{"formula": "Mg2GeO4", "sg": "Imma, orthorhombic", "xc": "r2SCAN+rVV10", "average volume per atom [Å3/atom]": 10.2, "experiment": "Mg2GeO4 (Fd-3m): volume 10.01 Å³/atom (diffraction)"}
{"formula": "Ba3P14", "sg": "P21/c, monoclinic", "xc": "r2SCAN+rVV10", "average volume per atom [Å3/atom]": 25.0, "experiment": "volume 24.94 Å³/atom (diffraction)"}
{"formula": "NaScP2S6", "sg": "P-31c, trigonal", "xc": "HSE06", "average volume per atom [Å3/atom]": 25.4}
{"formula": "MnSc7W12O48", "sg": "P1, triclinic", "xc": "r2SCAN", "average volume per atom [Å3/atom]": 18.1}
{"formula": "Li5ReN4", "sg": "Pmmn, orthorhombic", "xc": "r2SCAN+rVV10", "average volume per atom [Å3/atom]": 10.6}
{"formula": "Lu3Co2Ga3", "sg": "Cmcm, orthorhombic", "xc": "r2SCAN+rVV10", "average volume per atom [Å3/atom]": 18.1}
{"formula": "Hf2AuAl3", "sg": "R-3m, rhombohedral", "xc": "r2SCAN", "average volume per atom [Å3/atom]": 17.2}
{"formula": "Au2Al2TeSe3", "sg": "C2, monoclinic", "xc": "r2SCAN+rVV10", "average volume per atom [Å3/atom]": 25.0}
{"formula": "Li2Ag2Zn", "sg": "R-3m, rhombohedral", "xc": "r2SCAN+rVV10", "average volume per atom [Å3/atom]": 15.1}
{"formula": "CdMnAl4Se8", "sg": "P-4, tetragonal", "xc": "r2SCAN", "average volume per atom [Å3/atom]": 25.6}
{"formula": "Al2SeO6", "sg": "Pnnm, orthorhombic", "xc": "r2SCAN", "average volume per atom [Å3/atom]": 9.4}
{"formula": "SrCdO2", "sg": "Pnma, orthorhombic", "xc": "r2SCAN", "average volume per atom [Å3/atom]": 15.1}
{"formula": "chalcopyrite ZnSiAs2", "sg": "I-42d, tetragonal", "xc": "r2SCAN+rVV10", "average volume per atom [Å3/atom]": 21.2}
{"formula": "In4GeTe4", "sg": "I-4", "xc": "r2SCAN+rVV10", "average volume per atom [Å3/atom]": 34.1}
{"formula": "AlSiCN", "sg": "Pmn21, orthorhombic", "xc": "HSE06", "average volume per atom [Å3/atom]": 10.3}
{"formula": "TaRe", "sg": "Cmmm, orthorhombic", "xc": "r2SCAN", "average volume per atom [Å3/atom]": 16.1}
{"formula": "Na2PtTe2", "sg": "Cmc21", "xc": "r2SCAN+rVV10", "average volume per atom [Å3/atom]": 26.8}
{"formula": "PrRh2Si2", "sg": "I4/mmm, tetragonal", "xc": "r2SCAN", "average volume per atom [Å3/atom]": 17.2}
{"formula": "Sr3Mg4Si4", "sg": "Immm, orthorhombic", "xc": "OFR2", "average volume per atom [Å3/atom]": 23.3}
{"formula": "Tb2PdGe2", "sg": "C2/m", "xc": "r2SCAN", "average volume per atom [Å3/atom]": 20.9}
{"formula": "monoclinic Cu2GeS3", "xc": "HSEsol", "average volume per atom [Å3/atom]": 17.9}
{"formula": "Ba2ZnN2", "sg": "I4/mmm", "xc": "r2SCAN+rVV10", "average volume per atom [Å3/atom]": 22.1, "experiment": "volume 22.51 Å³/atom (diffraction)"}
{"formula": "Nb3Be2B2", "sg": "Immm", "xc": "r2SCAN", "average volume per atom [Å3/atom]": 11.3}
{"formula": "KBaPO4", "sg": "Pnma", "xc": "r2SCAN", "average volume per atom [Å3/atom]": 15.6, "experiment": "volume 15.55 Å³/atom (diffraction)"}